DFT results

Compound  Symmetry  System  Functional  Result  lab value
RbLuAgTe4  P4/nmm  -  r2SCAN+rVV10  magnetic moment per atom 0.00 Bohr magnetons per atom  -
2H-MoTe2  -  -  HSE06  calculated minimum direct band gap 1.41 eV  smallest direct gap = 1.06 eV (spectroscopic ellipsometry)
L12 Ni3Ge  -  -  r2SCAN  K_0 215 GPa  -
Cu3PtTe2I3  #164  -  r2SCAN+rVV10  density 7.10 g/cm3; energy above the convex hull of competing phases 26 meV/atom; cohesive energy per atom 3.34 eV per atom  -
V4CrIrSi2  #6  -  r2SCAN  V/N 12.6 Å^3/atom  -
Na3CuTe2  #72  -  HSE06  calculated band-gap energy 2.00 eV  -
ThMnNi4  #51  -  r2SCAN  calculated band-gap energy 0.00 eV  -
ScInF6  P-31c  -  PBE  magnetic moment per atom 0.00 Bohr magnetons per atom  -
Rb3CuO2  P42/mnm  -  r2SCAN+rVV10  magnetic moment per atom 0.00 Bohr magnetons per atom  -
V4B5C  #63  -  r2SCAN  calculated band-gap energy 0.00 eV  -
Cs2KScBr6  #225  -  r2SCAN  enthalpy of formation -2.05 eV per atom  -
LiAuCr2O4  P-3m1  -  r2SCAN+U  calculated band-gap energy 1.80 eV  -
Ba3Zr2S7  #63  start: r²SCAN  GW (G0W0@r2SCAN)  calculated band-gap energy 1.94 eV  Ba3Zr2S7 (P42/mnm): band gap = 1.28 eV (single crystal, 295 K, photoluminescence peak)
In4GaP5  I-4  -  r2SCAN  V/N 24.6 Å^3/atom  -
PbAu2Br4  P-1  -  HSE06  calculated minimum direct band gap 1.94 eV  -
KNbS2  #187  -  HSEsol  calculated band-gap energy 1.19 eV  -